Task: estimate the GGA-PBEsol result for rhombohedral Ge3SnSi2N8 [R-3m, no. 166].
Answer: V/N 10.0 Å3/atom

Q: What does r²SCAN give for AuTlSe2 [I-4m2]?
A: The V/N is 25.9 Å3/atom.

Task: estimate the AM05 result for 3C-SiC.
Answer: V/N 10.3 Å3/atom
In the lab, it shows a volume of 10.35 Å³/atom (diffraction).

Q: What does PET-OMat-S+D3(BJ) (machine-learned potential) give for monoclinic InSe [Cm, no. 8]?
A: The V/N is 29.3 Å3/atom.

Q: What does SevenNet-0+D3(BJ) (machine-learned potential) give for rock-salt CsF [Fm-3m]?
A: The V/N is 27.5 Å3/atom.
In the lab, it shows a volume of 27.11 Å³/atom (diffraction).

Task: estimate the r²SCAN result for SrCaMg2O8 [P-1].
Answer: V/N 11.5 Å3/atom

Task: estimate the PET-MAD-S 1.6 (machine-learned potential) result for rhombohedral Ti2Hf2CN3 [R-3m, no. 166].
Answer: V/N 10.8 Å3/atom

Task: estimate the PET-OMat-S (machine-learned potential) result for monoclinic Ga3AlP3As [Cm, no. 8].
Answer: V/N 21.5 Å3/atom

Q: What does GGA-PBEsol give for orthorhombic Sc3Y2N5 [Immm, no. 71]?
A: The V/N is 12.5 Å3/atom.

Q: What does GGA-PBEsol give for NaSr2O6Cl [Fm-3m]?
A: The V/N is 11.5 Å3/atom.

Q: What does PET-OMat-S (machine-learned potential) give for monoclinic PbSnGeSi3N8 [Pm, no. 6]?
A: The V/N is 12.9 Å3/atom.

Q: What does PET-OMat-S (machine-learned potential) give for orthorhombic TiV2HfO8 [Cmm2, no. 35]?
A: The V/N is 11.0 Å3/atom.

Q: What does GFN1-xTB (tight binding) give for monoclinic WTiS4 [Cm, no. 8] (remark: doubtful: it relaxed to a cell whose proportions differ from the given one's by over 8%)?
A: The V/N is 16.7 Å3/atom.

Task: estimate the GGA-PBEsol result for Heusler Pd2LiGe.
Answer: V/N 13.4 Å3/atom

Q: What does PET-MAD-S 1.6 (machine-learned potential) give for scheelite-type WBaO4 [I41/a, no. 88]?
A: The V/N is 16.8 Å3/atom.

Q: What does MACE-MPA-0 (machine-learned potential) give for rhombohedral Nb4Li3KO12 [R3, no. 146]?
A: The V/N is 12.0 Å3/atom.

Task: estimate the DFT-LDA result for HfZr3O4S2Te2 [P1].
Answer: V/N 16.3 Å3/atom

Q: What does PET-MAD-S 1.6+D3(BJ) (machine-learned potential) give for 2H-SnS2?
A: The V/N is 22.9 Å3/atom.

Q: What does GGA-PBEsol give for rhombohedral Sn6Cu3Au2Pd [R3, no. 146]?
A: The V/N is 20.0 Å3/atom.

Task: estimate the GGA-PBE result for cubic Bi3LaSe4 [Pm-3m, no. 221].
Answer: V/N 29.8 Å3/atom

Q: What does CHGNet 0.3.0 (machine-learned potential) give for V2ZnAl [P4/mmm]?
A: The V/N is 14.1 Å3/atom.

Task: estimate the GGA-PBE result for stishovite (SiO2) [P42/mnm].
Answer: V/N 8.0 Å3/atom
In the lab, it shows a volume of 7.76 Å³/atom (diffraction).

Task: estimate the PBE+D3(BJ) result for monoclinic SnHfS2Se2 [C2/m, no. 12].
Answer: V/N 23.8 Å3/atom

Q: What does GGA-PBE give for triclinic Mo2WNbGe4Si4 [P1, no. 1]?
A: The V/N is 14.8 Å3/atom.